Sn2HgSeTe2 (space group Imm2); LDA (VWN); density of electronic states g(E) within roughly 0.2 eV on either side of the Fermi level: 0.449 states/eV per atom
TaMo2B2 (space group P4/mbm), +2.4% biaxial strain in the (001) plane; DFT-PBEsol; density of electronic states g(E) within roughly 0.2 eV on either side of the Fermi level: 0.566 states/eV per atom; energy relative to the unstrained structure: 24.19 meV/atom; half-trace of the in-plane stress tensor (compression negative): 13.19 GPa
RuGaCl6 (space group R-3); DFT-PBEsol; S-wave velocity of the polycrystalline material: 2.689 km/s; θ_D from elastic constants: 325.7 K
Ti7In4 (space group R-3m), uniaxial [0001] strain of +0.5%; DFT-PBEsol; volume: 18.6 A^3/atom
Rb2GeSb2 (space group Ibam); DFT-PBEsol; S-wave velocity of the polycrystalline material: 1.201 km/s; θ_D from elastic constants: 118.1 K
TaCo4Ge6 (space group I-42m); rVV10 (remark: doubtful: it includes the strain energy of another functional's geometry); E_form: -0.03 eV atom⁻¹
YZr2Co2 (space group I4/mmm); MACE-MPA-0 (machine-learned potential); K_0: 105 GPa
LaAuGe (space group P6_3/mmc); DFT-r2SCAN; volume: 24.0 A^3/atom [measured: LaAuGe (P63mc): volume = 23.45 Å³/atom (diffraction)]
CuAgCdGeSe2Te2 (space group P1), uniaxial [010] strain of -1%; DFT-PBEsol (remark: doubtful: the gap is so narrow that the bands may be crossed or inverted); computed energy band gap: 0.04 eV
FeCoPd2 (space group P3m1); PBEsol+DMFT; computed energy band gap: 0.00 eV
Hf2ZrN2 (space group R3m), under 5 GPa; DFT-PBEsol; density of electronic states g(E) within roughly 0.2 eV on either side of the Fermi level: 0.436 states/eV per atom
Cs3Na3Sb2 (space group P3m1); DFT-r2SCAN; computed smallest direct gap: 0.481 eV
MgV2O5 (space group Cmcm); DFT-HSE06; net magnetic moment μ: 0.25 Bohr magnetons per atom
HfZrO4 (space group Cmmm), [100], [001] shear strain component = +0.75%; DFT-HSE06 (remark: doubtful); m_e*: 0.84 m_e
K2TcF6 (space group P-3m1); DFT-PBEsol; volume: 14.7 A^3/atom [measured: volume = 14.91 Å³/atom (213 K, diffraction)]
NaLiBa2Nb4O12 (space group I4/mmm), at 3 GPa; DFT-r2SCAN; volume: 12.7 A^3/atom
TiNi3Au2 (space group Cmmm), lattice fixed to that of TiPd3Au2; DFT-PBEsol; density of electronic states g(E) within roughly 0.2 eV on either side of the Fermi level: 0.653 states/eV per atom
PtInPb (space group P4/nmm); PET-OMat-S (machine-learned potential) (remark: without LO-TO splitting); highest phonon wavenumber at q = 0 (without LO–TO splitting): 137 1/cm
Sc4IrCoNi2 (space group R-3m); DFT-PBEsol; a: 4.425 Å; c: 21.66 Å; mass per unit volume: 7.436 g/cm³; average distance from each atom to its closest neighbor: 2.676 Å
Pb2Cd2S3Se (space group P4/mmm); DFT-PBEsol; E_form: -0.45 eV atom⁻¹
LaCd2SiN (space group Cmcm); revTPSS; density of electronic states g(E) within roughly 0.2 eV on either side of the Fermi level: 0.224 states/eV per atom
Ru4Fe2NiAl7 (space group C2/m); DFT-HSE06; computed energy band gap: 0.00 eV
Cd4Zn6TeS3Se6 (space group Pm); DFT-PBEsol; volume: 24.2 A^3/atom
PtO (space group P42/m); DFT-r2SCAN; a: 5.768 Å; c: 5.847 Å; mass per unit volume: 14.41 g/cm³; average distance from each atom to its closest neighbor: 2.067 Å; shortest Pt nearest-neighbor distance: 2.055 Å [measured: PtO (P42/mmc): density = 14.1 g/cm³]